Calculated properties

With PBEsol, we obtain for rock salt strontia (Fm-3m) (-0.5% (111) biaxial strain) a CBM effective mass of 0.50 mₑ. In experiments on unstrained SrO (Fm-3m), the electron mass is 0.77 m_e (polaron, Hall mobility). Calculations on MgCdSe2 (R3m) with HSE06@PBE yield a theoretical direct band gap of 2.184 eV. With LDA, we obtain for face-centered cubic elemental silver an electronic DOS in a window of about ±0.2 eV centered on the Fermi energy of 0.263 states/eV per atom, an average v_F of 14.19 10⁵ m/s, an orientationally averaged unscreened plasma frequency of 9.213 eV and a ρ_0λ averaged over transport directions of 8.329 10⁻¹⁶ Ω m². In experiments on it, the plasma energy is 9.2 eV (optical constants). Calculations on diamond-cubic Ge (Fd-3m) with GFN1-xTB (tight binding) yield a volume per atom of 24.4 Å^3/atom. Experimentally, Ge (Fd-3m) has a volume of 22.64 Å³/atom (298 K, diffraction). Calculations on Sr2AsBr (R-3m) with PBEsol yield a polarization-averaged long-wavelength refractive index of 2.469. With PET-MAD-S 1.6 (machine-learned potential), we obtain for PtS (P42/mmc) an E_form of -0.57 eV/atom. In the lab, PtS (P42/mmc) shows a formation enthalpy of -19.86 kcal/mol (298 K). Calculations on beta-molybdenum disilicide with PBEsol yield a lowest Γ-point phonon frequency excluding acoustic modes (imaginary reported as negative) of 193.2 cm^-1. With PBEsol, we obtain for LiBa3 (Fm-3m) an incompressibility of 6 GPa.